## monoclinic zirconium titanium tungsten nitride (Zr₂TiWN₄) in C2/m, (100) biaxial strain, ε = -1.5%
GGA-PBEsol results
V/N: 10.5 Å3/atom

## rhombohedral Ga₇P₄As₃ in R3m
vdW-DF-C09 results
V/N: 21.8 Å3/atom

## tetragonal Sc-Ni-Pd compound Sc₂NiPd in P4/mmm
GGA-PBEsol results
V/N: 16.3 Å3/atom

## monoclinic tantalum niobium palladium selenide (TaNbPdSe₆) in Cm
rVV10 results
V/N: 23.0 Å3/atom

## orthorhombic Br (bromine) in Cmce
PBEsol+D3(BJ) results
V/N: 27.8 Å3/atom
experiment: volume 32.99 Å³/atom (170 K, diffraction)

## tetragonal Mo-Ru compound MoRu₈ in I4/mmm
PET-MAD-S 1.6 (machine-learned potential) results
V/N: 13.8 Å3/atom

## cubic strontium niobium fluoride (SrNbF₆) in Fm-3m, [110] axis strained uniaxially by -3.6%
PET-OMat-S (machine-learned potential) results
V/N: 21.8 Å3/atom

## monoclinic ordered SnS₀.₂₅Se₀.₇₅ in C2/m
MACE-MPA-0 (machine-learned potential) results
V/N: 27.1 Å3/atom

## orthorhombic Ti-Au compound Ti₂Au₃ in Cmcm
PET-OMat-S (machine-learned potential) results
V/N: 17.2 Å3/atom

## orthorhombic Mn-Ni-Ag compound MnNi₅Ag₆ in Immm
GGA-PBEsol results
V/N: 13.7 Å3/atom

## tetragonal Mg-Nb-Au compound Mg₃NbAu₄ in P4/mmm, (001) biaxial strain, ε = +2%
HSE results
V/N: 17.7 Å3/atom

## tetragonal GeO₂ (germanium dioxide) in I4₁/amd
r²SCAN results
V/N: 10.3 Å3/atom
experiment: GeO2 (P42/mnm): volume 9.21 Å³/atom (diffraction)